DFT results

RuSc4Zn in No. 123 was studied in SevenNet-0 (machine-learned potential) (remark: doubtful: it relaxed to a cell whose proportions differ from the given one's by over 8%), where its volume equals 20 Å³/atom.

HfTiGe in Fmmm was studied in DFT (PBEsol), where its volume equals 17 Å³/atom.

Within r2SCAN meta-GGA, Ba2Sr2Zn in Fmmm is found to have a volume of 49 Å³/atom.

As measured, Br5CsSn2 (I4/mcm) has a volume of 34.36 Å³/atom (diffraction). Within vdW-DF-cx, Br5CsSn2 in No. 140 is found to have a volume of 33 Å³/atom.

Measurements on BiMg2O6P (Pnma) find a volume of 12.25 Å³/atom (diffraction). BiMg2O6P in No. 63 was studied in MACE-MPA-0 (machine-learned potential), where its volume equals 13 Å³/atom.

Sn4GeTe5 in R-3m was studied in PET-MAD-S 1.6 (machine-learned potential), where its volume equals 31 Å³/atom.

Within r2SCAN+rVV10, Cl2MnO2Sn2 in No. 12 (remark: not the ground state) is found to have a volume of 20 Å³/atom.

Within DFT (PBEsol), NiPtBi2 in P-3m1 is found to have a volume of 21 Å³/atom.

Within DFT (PBEsol), Rb2ZrBrCl5 in I4mm is found to have a volume of 30 Å³/atom.

SeSn2Te in No. 25 was studied in PET-OMat-S (machine-learned potential), where its volume equals 31 Å³/atom.

Ca2AgCu4As3 in P-4m2 was studied in r2SCAN meta-GGA, where its volume equals 18 Å³/atom.

Within r2SCAN meta-GGA, Be4CdTe5 in No. 119 is found to have a volume of 25 Å³/atom.

Within DFT (PBEsol), CuSn2 in No. 225 is found to have a volume of 22 Å³/atom.

Al2Rh3W in No. 123 was studied in PET-OMat-S (machine-learned potential), where its volume equals 14 Å³/atom.

Within EAM (force field), PtNi3 in R-3m is found to have a volume of 11 Å³/atom.

In experiments on As2GaK2Li (Cmce), the volume is 24.63 Å³/atom (diffraction). As2GaK2Li in No. 64 was studied in r2SCAN meta-GGA, where its volume equals 25 Å³/atom.

GeSi2Sn in No. 40 was studied in PET-OMAD-S (machine-learned potential), where its volume equals 24 Å³/atom.

Within rVV10, Mn3PtS8 in R-3m is found to have a volume of 19 Å³/atom.

Within r2SCAN meta-GGA, CdNa2Se4Si in No. 121 is found to have a volume of 24 Å³/atom.

Within r2SCAN+rVV10+SOC, BaGe6Ir4 in No. 121 is found to have a volume of 18 Å³/atom.

Within r2SCAN meta-GGA, Ba3CaZn2N2Sb2 in Pm is found to have a volume of 27 Å³/atom.

Within DFT (PBEsol), GeN4Sn2 in No. 74 is found to have a volume of 12 Å³/atom.

AuCu4Pd5 in No. 38 was studied in DFT (PBEsol), where its volume equals 14 Å³/atom.

In2Se6Ti3 in No. 12 was studied in MACE-MPA-0 (machine-learned potential), where its volume equals 24 Å³/atom.

Experiment gives Bi2CaMg2 (P-3m1) a volume of 29.57 Å³/atom (173 K, diffraction). Within r2SCAN meta-GGA, Bi2CaMg2 in No. 69 is found to have a volume of 30 Å³/atom.

Within MACE-MPA-0+D3(BJ) (machine-learned potential), CdSeTe3Zn3 in No. 8 is found to have a volume of 29 Å³/atom.

MoSSe in No. 58 was studied in r2SCAN+D3(BJ), where its volume equals 19 Å³/atom.

NaPb2RbSb2 in No. 8 was studied in DFT (PBEsol), where its volume equals 36 Å³/atom.

Within r2SCAN meta-GGA, As2CsPZn4 in No. 123 is found to have a volume of 23 Å³/atom.

Within DFT (PBEsol), Cs2I6Th in No. 225 is found to have a volume of 47 Å³/atom.

Ge3Pd4Pt4Si in No. 107 was studied in r2SCAN meta-GGA, where its volume equals 16 Å³/atom.

Within r2SCAN+D3(BJ)-ATM, Ge3Sn in No. 25 is found to have a volume of 25 Å³/atom.